Q: What does PBEsol give for β-trisilicon tetranitride (uniaxial strain ∥ [0001]: -1%) (remark: without LO-TO splitting)?
A: The top optical phonon is 1050 cm⁻¹.
As measured, unstrained Si3N4 (beta, P63/m) has a highest zone-centre phonon of 1045 cm⁻¹ (ceramic, 300 K, micro-Raman).

Task: estimate the PBEsol result for barium tritelluride (BaTe₃) (P4̄2₁m, No. 113) (uniaxial strain ∥ [100]: +2.4%) (remark: without LO-TO splitting).
Answer: top optical phonon 146 cm⁻¹

Task: estimate the MACE-MPA-0 (machine-learned potential) result for ordered W₀.₅Mo₀.₅O₃ (P4mm, No. 99) (remark: without LO-TO splitting).
Answer: top optical phonon 964 cm⁻¹

Task: estimate the PBE result for tungsten digermanide (WGe₂) (I4/mmm, No. 139) (remark: without LO-TO splitting).
Answer: top optical phonon 257 cm⁻¹

Q: What does EAM (force field) give for CoFe₄Ni₂Pt (P4mm, No. 99) (remark: doubtful: it relaxed to a cell whose proportions differ from the given one's by over 8%; without LO-TO splitting)?
A: The top optical phonon is 281 cm⁻¹.

Q: What does Stillinger-Weber (force field) give for wurtzite cadmium monosulfide (P6₃mc, No. 186) (shear strain of +6.75% between the [112̄0] and [0001] directions) (remark: without LO-TO splitting)?
A: The top optical phonon is 387 cm⁻¹.
Experiment gives CdS (F-43m) a highest zone-centre phonon of 246 cm⁻¹ (film, 4.1 nm, 100 K, in situ resonant Raman).

Q: What does MACE-MPA-0 (machine-learned potential) give for Rb2Ag8Te3Se3 (Pmm2) (remark: without LO-TO splitting)?
A: The top optical phonon is 141 cm⁻¹.

Q: What does r2SCAN give for AuCu3-type LaPd₃ (under biaxial strain of -3% in the (001) plane) (remark: without LO-TO splitting)?
A: The top optical phonon is 168 cm⁻¹.

Task: estimate the MACE-MPA-0 (machine-learned potential) result for AgZr₃ (Pm3̄m, No. 221) (remark: without LO-TO splitting).
Answer: top optical phonon 177 cm⁻¹

Q: What does PBE+D3(BJ) give for ordered Zn₀.₂₅Cd₀.₇₅Te (P4̄3m, No. 215) (uniaxial strain ∥ [110]: -3.6%) (remark: without LO-TO splitting)?
A: The top optical phonon is 175 cm⁻¹.

Q: What does LDA give for ordered Sn₀.₂₅Si₀.₇₅ (P3m1, No. 156) (uniaxial strain ∥ [112̄0]: -0.8%) (remark: without LO-TO splitting)?
A: The top optical phonon is 462 cm⁻¹.

Task: estimate the PBE result for PbS₂Sn (R3̄m, No. 166) (remark: without LO-TO splitting).
Answer: top optical phonon 222 cm⁻¹

Q: What does r2SCAN+D3(BJ) give for HgMg₃S₂Se₂ (P3m1, No. 156) (remark: without LO-TO splitting)?
A: The top optical phonon is 375 cm⁻¹.

Task: estimate the LDA result for ordered AlP₀.₂₅As₀.₇₅ (R3m, No. 160) (remark: without LO-TO splitting).
Answer: top optical phonon 440 cm⁻¹

Task: estimate the PET-MAD-S 1.6+D3(BJ) (machine-learned potential) result for AsBInN (P6̄m2, No. 187) (remark: without LO-TO splitting).
Answer: top optical phonon 734 cm⁻¹

Task: estimate the PBEsol result for Mg2ZnO3 (P-3m1) (-3% uniaxial strain along [0001]) (remark: without LO-TO splitting).
Answer: top optical phonon 623 cm⁻¹

Task: estimate the PBEsol result for F₂H₂MgZn (Cmmm, No. 65) (remark: without LO-TO splitting).
Answer: top optical phonon 1471 cm⁻¹

Q: What does PBE give for AsGaInSb (R3m, No. 160) (remark: without LO-TO splitting)?
A: The top optical phonon is 228 cm⁻¹.

Task: estimate the MACE-MPA-0+D3(BJ) (machine-learned potential) result for AlLa₂O₆Y (P3m1, No. 156) (remark: without LO-TO splitting).
Answer: top optical phonon 642 cm⁻¹

Q: What does MACE-MPA-0 (machine-learned potential) give for AlInO₄Zn (Imma, No. 74) (remark: without LO-TO splitting)?
A: The top optical phonon is 622 cm⁻¹.

Q: What does GFN1-xTB (tight binding) give for zinc-blende gallium monoarsenide (under biaxial strain of -3% in the (001) plane) (remark: without LO-TO splitting)?
A: The top optical phonon is 226 cm⁻¹.
As measured, unstrained GaAs (F-43m) has a highest zone-centre phonon of 267.5 cm⁻¹ (zone-centre TO phonon).

Task: estimate the PET-OMat-S (machine-learned potential) result for CsCl-type ruthenium monosilicide (shear strain of +2.4% between the [001] and [110] directions) (remark: without LO-TO splitting).
Answer: top optical phonon 260 cm⁻¹

Task: estimate the PBE result for magnesium selenate (MgSeO₄) (Cmcm, No. 63) (remark: without LO-TO splitting).
Answer: top optical phonon 917 cm⁻¹

Task: estimate the LDA result for HSi (P3̄m1, No. 164) (-3% biaxial strain in (0001), no Poisson relaxation) (remark: without LO-TO splitting).
Answer: top optical phonon 2134 cm⁻¹